{"compound": "Ni2Se", "space_group": "Cmcm", "method": "r2SCAN+rVV10", "lattice constant a [Å]": 3.525, "lattice constant b [Å]": 14.48, "lattice constant c [Å]": 3.581, "density [g/cm³]": 7.134, "mean distance to the nearest neighbour [Å]": 2.289}
{"compound": "γ-CsI3Pb", "system": "under biaxial strain of +1.5% in the (001) plane", "method": "HSE06", "lattice constant a [Å]": 10.98, "lattice constant b [Å]": 4.933, "lattice constant c [Å]": 17.86, "density [g/cm³]": 4.950, "mean distance to the nearest neighbour [Å]": 3.350, "shortest distance from Cs to its first shell of neighbours [Å]": 3.997, "lab value": "CsI3Pb (Pnma): a = 10.434, b = 4.79, c = 17.761 Å (293 K, diffraction, on the paper's own axes)"}
{"compound": "RbMgCrF6", "space_group": "P312", "method": "PBEsol", "lattice constant a [Å]": 5.225, "lattice constant c [Å]": 6.047, "density [g/cm³]": 3.203, "mean distance to the nearest neighbour [Å]": 2.021}
{"compound": "V8Ta", "space_group": "I4/mmm", "system": "-0.75% biaxial strain in the (001) plane", "method": "r2SCAN", "lattice constant a [Å]": 9.025, "lattice constant c [Å]": 3.046, "density [g/cm³]": 7.878, "mean distance to the nearest neighbour [Å]": 2.531, "shortest distance from Ta to its first shell of neighbours [Å]": 2.698, "longest distance from Ta to its first shell of neighbours [Å]": 3.054}
{"compound": "GeSbScSe4", "space_group": "R3m", "method": "r2SCAN+rVV10", "lattice constant a [Å]": 3.901, "lattice constant c [Å]": 39.97, "density [g/cm³]": 5.251, "mean distance to the nearest neighbour [Å]": 2.687}
{"compound": "Na2SSe3Ta2", "space_group": "P3m1", "system": "under biaxial strain of +1% in the (0001) plane", "method": "HSE06", "lattice constant a [Å]": 3.511, "lattice constant c [Å]": 14.70, "density [g/cm³]": 7.162, "mean distance to the nearest neighbour [Å]": 2.650, "shortest distance from Se to its first shell of neighbours [Å]": 2.604, "longest distance from Se to its first shell of neighbours [Å]": 2.932}
{"compound": "AuCCrSc2", "space_group": "Cmmm", "system": "UUD spin structure", "method": "PBEsol", "lattice constant a [Å]": 6.357, "lattice constant b [Å]": 6.324, "lattice constant c [Å]": 3.809, "density [g/cm³]": 7.611, "mean distance to the nearest neighbour [Å]": 2.246}
{"compound": "Bi2S7Sr2", "space_group": "Imma", "method": "r2SCAN", "remark": "doubtful: two programs disagree under PBEsol", "lattice constant a [Å]": 10.41, "shortest distance from S to its first shell of neighbours [Å]": 2.472, "longest distance from S to its first shell of neighbours [Å]": 3.156}